WPd7 intermetallic (I4/mmm, #139) / PBEsol / average DOS within approximately ±0.2 eV of the Fermi level 0.734 states/eV per atom
tungsten selenide WSe2 (R-3m, #166) / HSE06+D3(BJ) / computed electronic band gap 0.0 eV; vs measured: WSe2 (2H): band gap 1.2 eV (indirect, bulk, approximate)
β-Sn (I41/amd, #141) / GFN1-xTB (tight binding) / volume 22 Å^3/atom; vs measured: volume 27.06 Å³/atom (298 K, diffraction)
Mo7Ru intermetallic (Im-3m, #229) / HISS / computed electronic band gap 0.0 eV
Mg7Ga intermetallic (P-6m2, #187), at the lattice parameters of Mg7Sn / PBEsol (remark: doubtful) / average DOS within approximately ±0.2 eV of the Fermi level 0.406 states/eV per atom
zinc iridium germanide ZnIr2Ge (Fm-3m, #225) / PBEsol / formation enthalpy -0.2 eV per atom
Sr2IrPtGa4 intermetallic (Amm2, #38), ε_biax = -0.75% in the (001) plane / r²SCAN / average DOS within approximately ±0.2 eV of the Fermi level 0.421 states/eV per atom / energy relative to the unstrained structure 1.434 meV per atom / average of the two in-plane principal stresses (tension taken as positive) -1.263 GPa
MgCdSc3Ag (I4/mmm), -2% biaxial strain in the (110) plane / HSE06 / computed electronic band gap 0.0 eV
CdIn5Zn2 intermetallic (I4/mmm, #139) / r²SCAN (remark: doubtful) / average DOS within approximately ±0.2 eV of the Fermi level 0.437 states/eV per atom
tantalum selenide Ta2Se5 (Pmmn, #59), ε_biax = -1% in the (001) plane / HSE06+D3 / average electron effective mass 0.55 m₀
tungsten iron boride W2FeB2 (P4/mbm, #127), uniaxial strain ε = +1% along [001] / PBEsol / net magnetic moment μ 0.3 μB/atom
Ti4CoGa3 (Pmm2) / BEEF-vdW (remark: doubtful: it includes the strain energy of another functional's geometry) / formation enthalpy -0.4 eV per atom
Al5P2As3 (I-4m2, #119), 2 GPa / RS-DDH / median optical excitation energy 5.623 eV
niobium cobalt nickel silicide Nb2CoNiSi2 (R-3m, #166) / PET-OMat-S (machine-learned potential) / bulk modulus B 159 GPa
La4Pd3Rh intermetallic (Cm, #8), Cc ordered phase / HSE06 / average DOS within approximately ±0.4 eV of the Fermi level 0.594 states/eV per atom
Ag2HgSiSe3Te (Cm), -1.5% biaxial strain in the (010) plane / HSE06 / computed electronic band gap 0.9 eV